rev-vdW-DF2 predicts that Sr₂IrI₂ (strontium iridium iodide) [P-3m1, no. 164] has a volume per atom of 37.2 Å³/atom. r2SCAN meta-GGA predicts that Th₄Ni₄Sn₄H (thorium nickel tin hydride) [R3m, no. 160] (no spin) has a volume per atom of 22.0 Å³/atom. HSE06+D3 gives PICl₄ [Pbcm, no. 57] a volume per atom of 30.9 Å³/atom. r2SCAN meta-GGA predicts that HfNb2B4 [Immm] has a volume per atom of 10.8 Å³/atom. GGA-PBE gives RbLaRu4As4 [P4/mmm] a volume per atom of 21.5 Å³/atom. r2SCAN meta-GGA gives W₅Ga₂C₄ (tungsten gallium carbide) [P-6m2, no. 187] a volume per atom of 12.1 Å³/atom. r2SCAN+rVV10 predicts that Sr₂SCl₂ [P-3m1, no. 164] has a volume per atom of 28.2 Å³/atom. r2SCAN meta-GGA gives ZrAlSi (zirconium aluminum silicide) [I4₁/amd, no. 141] a volume per atom of 17.5 Å³/atom. r2SCAN meta-GGA gives CsPb₄LaF₁₂ (cesium lead lanthanum fluoride) [C2/m, no. 12] a volume per atom of 18.2 Å³/atom. r2SCAN+rVV10 gives B₂AsP [Pna2₁, no. 33] a volume per atom of 12.6 Å³/atom. r2SCAN meta-GGA predicts that beta-platinum dioxide [Pnnm, no. 58] has a volume per atom of 10.7 Å³/atom. r2SCAN+rVV10 predicts that PIBr4 [R-3m] has a volume per atom of 38.8 Å³/atom. r2SCAN meta-GGA predicts that MoAlSi (molybdenum aluminum silicide) [P3₂12, no. 153] has a volume per atom of 14.2 Å³/atom. r2SCAN meta-GGA gives HfSi₃ (hafnium silicide) [Cmcm, no. 63] a volume per atom of 16.1 Å³/atom. r2SCAN meta-GGA predicts that CaCoAlO4 [P21/m] has a volume per atom of 10.7 Å³/atom. r2SCAN+U predicts that ordered W₀.₅Mo₀.₅O₃ [R3, no. 146] has a volume per atom of 13.4 Å³/atom. r2SCAN meta-GGA predicts that AlB2-type magnesium diboride [P6/mmm, no. 191] has a volume per atom of 9.5 Å³/atom. In the lab, it shows a volume of 9.68 Å³/atom (diffraction). r2SCAN meta-GGA gives Mg₃AlP₃ (magnesium aluminum phosphide) [P6₃mc, no. 186] a volume per atom of 20.1 Å³/atom. r2SCAN meta-GGA gives Ir₃Sn₃B (iridium tin boride) [P-62m, no. 189] a volume per atom of 17.2 Å³/atom. r2SCAN meta-GGA gives Mo₂AlB₂ (molybdenum aluminum boride) [P4/mbm, no. 127] a volume per atom of 10.8 Å³/atom. r2SCAN meta-GGA gives Ba₂SrPd₂ intermetallic [R-3m, no. 166] a volume per atom of 39.6 Å³/atom. r2SCAN meta-GGA gives Tl₂SrTa₂O₇ (thallium strontium tantalum oxide) [I4/mmm, no. 139] a volume per atom of 15.2 Å³/atom. r2SCAN meta-GGA gives SiB₂O₅ [C2, no. 5] a volume per atom of 14.2 Å³/atom. r2SCAN+rVV10 predicts that PdCuH [P4/mmm] has a volume per atom of 9.6 Å³/atom.